DFT (LDA) gives a (001) film of Sc3Se (about 8 Å thick, with In for the outermost Sc) a density of states within about 0.2 eV of the Fermi level of 0.809 states/eV per atom. PET-OMat-S (machine-learned potential) gives a (001) slab of CrCoP (space group Pnma, #62) (film thickness 13.1 Å) a surface energy of 2.24 J/m2. DFT (PBEsol) predicts that the (101) surface of Y3AgZn2 (space group P4/mmm) (10.1 Å film) has a work function of 3.37 eV. r2SCAN+D3(BJ) predicts that a neutral Te vacancy (next to 2 Hf and 1 Ta) in Hf2TaSe3Te3 (space group Cm) (27-atom cell, from the pure elements) has a formation energy of 2.85 eV. hybrid DFT (HSE06) predicts that RbBe<sub>4</sub>As<sub>2</sub>P (space group C2/m, #12) (remark: doubtful: the result may owe much to the strain of another method's geometry) has a calculated band gap of 0.28 eV. DFT (LDA) gives a (110) slab of MgFe<sub>4</sub>Rh<sub>5</sub> (space group P4/mmm, #123) (film thickness 6.3 Å) a net magnetic moment of 1.64 μB/atom. PBEsol+DMFT predicts that Mn<sub>2</sub>FeGe<sub>3</sub> (space group Cmmm, #65) has a largest lasting moment of a d shell in the paramagnet of 1.972 μB and a largest instantaneous moment of a d shell of 2.606 μB. HSE03 predicts that a (110) slab of Sc<sub>5</sub>RuPd<sub>4</sub> (space group P4/mmm, #123) (film thickness 6.9 Å) (remark: doubtful) has a density of states within about 0.2 eV of the Fermi level of 0.606 states/eV per atom. hybrid DFT (HSE06) predicts that a (11-20) slab of GaAl<sub>3</sub>P<sub>3</sub>As (space group P3m1, #156) (film thickness 3.9 Å) has a calculated smallest direct gap of 3.011 eV. hybrid DFT (HSE06) gives a (10-10) slab of ScRu<sub>3</sub>Sn<sub>2</sub> (space group P-3m1, #164) (film thickness 3.9 Å) a calculated band gap of 0.00 eV. In the lab, undoped MgTe (F-43m) shows a band gap of 3.5 eV (quoted in the Experimental column of Table 1). DSH predicts that neutral interstitial He in MgTe (space group R-3m, #166) (28 atoms per supercell) has a calculated widest gap near the Fermi level of 3.416 eV and a calculated gap between filled and empty levels of 3.416 eV. BLYP predicts that neutral interstitial B in Ba<sub>3</sub>Ti<sub>2</sub>InO<sub>9</sub> (space group P-3m1, #164) (30 atoms per supercell) has a density of states within about 0.4 eV of the Fermi level of 0.085 states/eV per atom. GW (G0W0@r2SCAN) gives RbReO<sub>4</sub> (space group I4<sub>1</sub>/a, #88) a calculated widest gap near the Fermi level of 7.472 eV and a calculated gap between filled and empty levels of 7.472 eV. hybrid DFT (HSE06) gives a (010) slab of Sr<sub>2</sub>CaAu (space group Pnma, #62) (film thickness 10.3 Å) a work function of 2.57 eV. DFT (r2SCAN) gives Sc<sub>2</sub>PSb (space group C2/m, #12) a lattice constant a of 6.776 Å, a lattice constant b of 3.911 Å, a lattice constant c of 6.976 Å, a density of 4.607 g/cm³, a mean distance to the nearest neighbour of 2.744 Å and a mean distance from P to its 6 nearest neighbours of 2.687 Å. DFT (r2SCAN) predicts that a (100) slab of Co<sub>4</sub>Cu (space group I4/m, #87) (film thickness 8.2 Å) has a net magnetic moment of 1.49 μB/atom. r2SCAN+rVV10 gives a neutral In vacancy defect in SrInP (space group P3m1, #156) (27-atom cell, μ<sub>i</sub> = μ<sub>i</sub>(pure element)) (remark: doubtful) a formation energy of 1.57 eV. DFT (r2SCAN) gives the (001) surface of MnGaGe (space group I4/mmm) (11.5 Å film) a net magnetic moment of 1.17 μB/atom. DFT (PBEsol) predicts that the (110) surface of LaYPdCu (space group F-43m) (7.5 Å film) (remark: doubtful) has a density of states within about 0.2 eV of the Fermi level of 0.832 states/eV per atom. DFT (r2SCAN) gives LaPt<sub>2</sub>Ni<sub>3</sub> (space group P6/mmm, #191) a density of states within about 0.4 eV of the Fermi level of 0.777 states/eV per atom, a spin polarisation near the Fermi level of -44.66 %, a shear modulus (Hill average) of 63.94 GPa, a Young's modulus (Hill average) of 169.1 GPa, an elastic constant C11 of 232.2 GPa and an elastic constant C12 of 128.2 GPa. N12 predicts that a (110) slab of Hf<sub>4</sub>PdCu (space group P4/mmm, #123) (film thickness 4.5 Å) has a work function of 3.52 eV. As measured, Te (P3121) has a volume of 34.00 Å³/atom (diffraction). DFT (LDA) predicts that Te (space group C2, #5) has a volume of 32.1 Å³/atom. vdW-DF-C09 predicts that a neutral Y vacancy in YZrSe3 (space group P-1) (30-atom cell) has a density of states within about 0.4 eV of the Fermi level of 0.359 states/eV per atom. hybrid DFT (HSE06) gives Re substituting for Fe (next to 8 Fe) in Fe3Si (space group Fm-3m) (1 in 24) a density of states within about 0.4 eV of the Fermi level of 0.344 states/eV per atom, a spin polarisation near the Fermi level of -35.73 %, a net spin moment of the cell of 62.57 μB and a largest spin moment on one atom of 2.963 μB.